DFT results

1. CaLaRu2O6 (Fm-3m), on the lattice of BaLaRu2O6: DFT (PBEsol) net magnetic moment μ 0.33 μB/atom
2. TiZr2SiO8 (I-4m2): r2SCAN meta-GGA calculated bandgap energy 3.96 eV
3. Li9Pb4 (P63/mmc): MACE-MPA-0 (machine-learned potential) lowest optical phonon frequency at Γ (imaginary shown as negative) 14.10 1/cm
4. CsCl-type PtSc: DFT (PBEsol) density ρ 11.48 g/cm³, mean nearest-neighbor separation 2.825 Å, lattice constant a 3.262 Å, average of the 8 shortest interatomic distances from the Pt site 2.825 Å [lab value: a = 3.27 Å (CsCl type)]
5. ordered Cd0.5Zn0.5S (P3m1), +2.4% equibiaxial strain in (10-10), other strain components zero: mBJ reciprocal of the direction-averaged inverse hole effective mass 0.843 m_0
6. 4H-silicon carbide, at 4 GPa: DFT (PBEsol) static dielectric constant 10.5 [lab value: SiC (4H, P63mc) at ambient pressure: static permittivity 9.8 (300 K)]
7. Pb2BaP2 (P-3m1): DFT (PBEsol) bulk modulus K 33 GPa
8. InH2F (P4/mmm), -0.75% uniaxial strain parallel to [001]: optB86b-vdW D(E) averaged from about 0.2 eV below to about 0.2 eV above EF 0.066 states/eV per atom
9. CoNiZnSn (P4mm), -1.2% biaxial strain in the (001) plane: DFT-LDA net magnetic moment μ 0.14 μB/atom
10. TiMo2VS8 (P-6m2): DFT-LDA D(E) averaged from about 0.4 eV below to about 0.4 eV above EF 0.331 states/eV per atom, spin polarization ratio near the Fermi energy -2.42 %, largest local spin magnetic moment μ_spin 0.277 μ_B
11. cubic K2SiF6 (Fm-3m): HSE06@PBE calculated bandgap energy 9.45 eV [lab value: optical gap 9.6 eV (powder, 7.3 K, exciton peak in synchrotron VUV luminescence excitation spectrum)]
12. LuYSi2O7 (C2), +1% uniaxial strain parallel to [001]: DFT (PBEsol) lattice constant a 6.764 Å, unit-cell parameter b 8.815 Å, c 4.773 Å, density ρ 5.153 g/cm³, mean nearest-neighbor separation 1.741 Å, minimum first-shell distance around Si 1.635 Å
13. OsV2O6 (P42/mnm): PBE+U V/N 10.7 Å³ per atom
14. V2W2Ge3Si5 (Pm): SCAN D(E) averaged from about 0.4 eV below to about 0.4 eV above EF 0.311 states/eV per atom
15. bismuth(III) telluride (Bi2Te3) (R-3m): r2SCAN meta-GGA (remark: doubtful: it includes the strain energy of another functional's geometry) formation enthalpy -0.26 eV/atom [lab value: formation enthalpy -78.24 kJ/mol (298 K)]
16. MoIn2O6 (P-31m): HSE06@PBE calculated bandgap energy 3.69 eV
17. fluorite-type silicon dioxide: CHGNet 0.3.0 (machine-learned potential) energy relative to the Cc phase 1176 meV atom⁻¹
18. Mn2Te3 (R-3c), ε_biax = +0.8% in the (0001) plane: WC D(E) averaged from about 0.2 eV below to about 0.2 eV above EF 0.740 states/eV per atom, largest local spin magnetic moment μ_spin 2.840 μ_B
19. ordered InP0.8As0.2 (R3m): DFT (PBEsol) lowest optical phonon frequency at Γ (imaginary shown as negative) 34.42 1/cm
20. In3Li (Pm-3m), at the lattice parameters of YIn3: DFT (PBEsol) polycrystalline longitudinal sound velocity 2.663 km s⁻¹, polycrystalline shear wave velocity 1.271 km s⁻¹, ΘD (elastic) 148.0 K
21. Sc2Ca2CAs2 (P-6m2), +2.4% uniaxial strain parallel to [0001]: PET-MAD-S 1.6 (machine-learned potential) (remark: without LO-TO splitting) top zone-centre optical mode 389 1/cm
22. ZrSi4C3Ge2 (R3m), at 6 GPa: DFT-LDA (remark: doubtful: the cells may differ in a second way, such as a distortion that only some of them made, so their differences needn't come from the stated change) V/N 13.0 Å³ per atom
23. cubic aluminium phosphide: PBE+D3(BJ)+SOC calculated Eg^dir 3.067 eV [lab value: smallest direct gap 3.62 eV]
24. Fe2Zr5Tm4As4 (P4/mbm): DFT (PBE) lattice constant a 12.65 Å, c 3.809 Å